crystal; space group; case; functional; remark; theoretical smallest valence-to-conduction band gap at the same k-point [eV]; measured
monoclinic BiLaO₂Se; P2₁/m; +3% uniaxial strain along [001]; r2SCAN; -; 2.791; -
monoclinic Sc₃AsS₂Se₄; Cm; -; rVV10; -; 0.988; -
TaNO; I41md; -3% biaxial strain in the (001) plane; LDA (VWN); -; 2.050; unstrained TaNO (C2/m): smallest direct gap 2.59 eV (powder, optical)
cubic diamond (C); -; +2.4% uniaxial strain along [111], other dimensions held; rMGGAC; -; 5.637; C (Fd-3m): smallest direct gap 7.06 eV (extrapolated to 0 K, by spectroscopic ellipsometry, on type IIa diamond, or 7.14 eV by another analysis of the spectra)
InAl3P2As2; P-4m2; -1% uniaxial strain along [110]; DD-RSH-CAM; -; 2.013; -
monoclinic Bi₂OTe₂; C2/m; -; LDA; -; 0.321; -
AlSb; F-43m; +2% biaxial strain in the (111) plane, other dimensions held; r2SCAN; -; 1.563; AlSb (F-43m): smallest direct gap 2.22 eV (single crystal, 300 K, p-type, electroreflectance)
cubic CH₄; I4̄3m; at 0.5 GPa; vdW-DF3-opt2; -; 7.707; -
orthorhombic AuKSe; Cmcm; -; WC; -; 2.028; -
monoclinic Pb₄SSeTe₂; Pm; -; DD-RSH-CAM; -; 0.561; -
orthorhombic AlIn₃SbAs₃; Pmm2; -; evGW@r²SCAN; -; 0.732; -
orthorhombic TiIn₂O₅; Cmcm; -; LDA+U; -; 2.808; -
wurtzite MgSe; -; -3% biaxial strain in the (10-10) plane; MN12-SX; -; 3.716; unstrained MgSe (zinc blende, F-43m): band gap 4.05 eV (300 K)
BeCdSe2; Cm; at 1 GPa; DD-PBE0; -; 2.587; -
Mg2HgZnS4; P3m1; at 1 GPa; HISS; -; 2.654; -
rhombohedral Al₅In₂Sb₄As₃; R3m; at 1 GPa; HSE06; -; 1.122; -
Ca2AsH; P-3m1; -; r2SCAN; -; 1.221; -
cubic PbAuSc; F4̄3m; -; rSCAN; doubtful: the gap is so narrow that the bands may be crossed or inverted; 0.412; -
orthorhombic AlIn₃As₂Sb₂; Fmm2; -; SCAN; doubtful: the gap is so narrow that the bands may be crossed or inverted; 0.028; -
Na4AuIBrCl; P2/m; +0.8% uniaxial strain along [001]; PBEsol; -; 2.339; -
trigonal W₂InCsO₈; P3̄m1; -; GW (G0W0 from r²SCAN); -; 6.989; -
zincblende CdS; F4̄3m; +4.5% shear strain between [110] and [001]; r²SCANh; -; 2.014; unstrained CdS (sphalerite, F-43m): band gap 2.42 eV (298 K)
RbSnInBr4Cl2; C2; -2.4% biaxial strain in the (001) plane, other dimensions held; r²SCANh; -; 3.297; -
rhombohedral AlGa₂InSb₄; R3m; -; HSE06; -; 0.410; -